PBEsol gives the (110) surface plane of Mg4Au3Ga (space group No. 123) (9.3 Å thick) (remark: doubtful) a density of states within about 0.2 eV of the Fermi level of 0.301 states/eV per atom.
HSE06 predicts that a Ni substitutional on Sn (NiSn) in chalcopyrite CdSnAs2 (space group No. 122) (1-in-8 replacement) (remark: doubtful: it includes the strain energy of another functional's geometry) has a substitution energy of 2.0 eV.
HSE06 gives the (11-20) surface plane of Cd3HgZnS5 (space group No. 160) (4.1 Å thick) a mean distance to the nearest neighbour of 2.400 Å, a distance between the film's outermost nuclei of 2.511 Å and a shortest distance between two atoms of 2.257 Å.
r2SCAN predicts that a film, in (10-10) orientation, of Ta2Co3Sn (approximately 13 Å thick, indexed in the ordered unit cell, with Ni on the outermost Co sites) has a density of states within about 0.2 eV of the Fermi level of 1.138 states/eV per atom.
As measured, Ba2N (R-3m) has a band gap of 0 eV (metallic, no gap). r2SCAN predicts that Ba2N (space group No. 166) has a theoretical band gap of 0.0 eV.
r2SCAN+rVV10 predicts that FeCoPBr (space group No. 25) has a density of states within about 0.2 eV of the Fermi level of 0.639 states/eV per atom and a mean Fermi velocity of 2.408 10⁵ m/s.
LDA gives a Ge substitutional on C (GeC) in Ti4InSiC2 (space group No. 187) (1-in-8 replacement) a density of states within about 0.4 eV of the Fermi level of 0.436 states/eV per atom.
HSE06 predicts that PbCdSnS3 (space group P3m1) has a volume of 24 Å³/atom.
PBEsol gives a neutral missing Ti atom (VTi) (next to 6 Ga, 2 Ti and 4 Zn) in Ti5Zn2Ga5 (space group No. 12) (36-atom supercell) a density of states within about 0.4 eV of the Fermi level of 0.661 states/eV per atom.
r2SCAN predicts that neutral interstitial B (B(i)) in Ti2Ni9Sb (space group No. 123) (48-atom supercell) has a largest shift of a host atom of 0.173 Å.
SevenNet-0 (machine-learned potential) predicts that Ag4CuPd5 (space group Amm2) has a volume of 16 Å³/atom.
HISS gives Mn2Ni3Ge (space group No. 166) a density of states within about 0.4 eV of the Fermi level of 0.258 states/eV per atom, a spin polarisation near the Fermi level of -28.24 % and a largest spin moment on one atom of 4.436 μB.
HSE06 gives a neutral Sr-on-Ac antisite defect (SrAc) in SrAc2S2H4 (space group No. 139) (45-atom supercell) a theoretical widest gap near the Fermi level of 2.227 eV and a theoretical gap between filled and empty levels of 0.000 eV.
r2SCAN+D3(BJ) predicts that a 2D sheet of 1T-TiTe2 (1-layer) has a density of states within about 0.2 eV of the Fermi level of 0.417 states/eV per atom.
LDA gives the (10-10) surface plane of TiPd2In (space group No. 194) (3.8 Å thick) a density of states within about 0.2 eV of the Fermi level of 1.402 states/eV per atom.
r2SCAN predicts that Sc4OsCl4 (space group No. 15) has a volume of 22 Å³/atom.
r2SCAN+rVV10 predicts that a neutral B vacancy in Nb2FeB2 (space group P4/mbm) (30-atom cell, from the pure elements) has a formation energy of 3.0 eV.
HSEsol predicts that a (100) film of BaPdGe3 (about 9 Å thick) (remark: doubtful) has a density of states within about 0.2 eV of the Fermi level of 0.314 states/eV per atom.
HSE06 gives Zn4SSeTe2 (space group I-42m) (remark: doubtful: it includes the strain energy of another functional's geometry) a formation energy of -0.7 eV/atom.
r2SCAN+SOC gives the (11-20) surface of Sr2CuSi (space group R3m) (6.2 Å film) a density of states within about 0.2 eV of the Fermi level of 0.488 states/eV per atom.
r2SCAN gives Re substituting for Ge in chalcopyrite CdGeAs2 (space group I-42d) (1 in 8) a lattice constant a of 5.982 Å, a lattice constant c of 11.31 Å, a mean distance from the doped site to its 4 nearest neighbours of 2.374 Å and a change in volume per atom of -0.032 %.
HSE06 predicts that Cs2PtF6 (space group No. 164) has a theoretical band gap of 5.0 eV.
r2SCAN gives a neutral missing Sr atom (VSr) (next to 4 Br and 2 Sb) in Sr4SbBr5 (space group No. 12) (vs. pure elements, 30 atoms/cell) a formation energy of 4.2 eV.
LDA (VWN) gives the (110) surface plane of Au2AgAl (space group No. 123) (8.7 Å thick) a theoretical band gap of 0.0 eV.
HSE06@PBE gives a 2D sheet of In4Al3GaS6Se2 (remark: doubtful) an ionization energy of 6.8 eV.
PBEsol+D3 gives the (010) surface plane of Ca2AlSi (space group No. 38) (19.9 Å thick) a work function of 3.4 eV.
r2SCAN predicts that Ti2NbIn (space group No. 123) has a lattice constant a of 3.361 Å, a lattice constant c of 6.479 Å, a density of 6.887 g/cm³, a mean distance to the nearest neighbour of 2.836 Å and a shortest distance between two atoms of 2.793 Å.
r2SCAN+rVV10 gives the (010) surface plane of CaMnF6 (space group No. 12) (11.4 Å thick) an electron affinity of 6.0 eV.
PBEsol predicts that the (11-20) surface plane of TiVInC (space group No. 186) (6.1 Å thick) has a surface energy of 2.4 J/m2.
WC gives the (10-10) surface plane of PdAuSb2 (space group No. 164) (3.7 Å thick) a density of states within about 0.2 eV of the Fermi level of 0.251 states/eV per atom.
PET-OMat-S (machine-learned potential) predicts that Sc substituting for Ti in Ti3AlC (space group Pm-3m) (1 in 24) has a substitution energy of 0.3 eV.
r2SCAN+rVV10+SOC gives the (100) surface plane of BaIr2As2 (space group No. 139) (6.1 Å thick) a density of states within about 0.2 eV of the Fermi level of 0.529 states/eV per atom.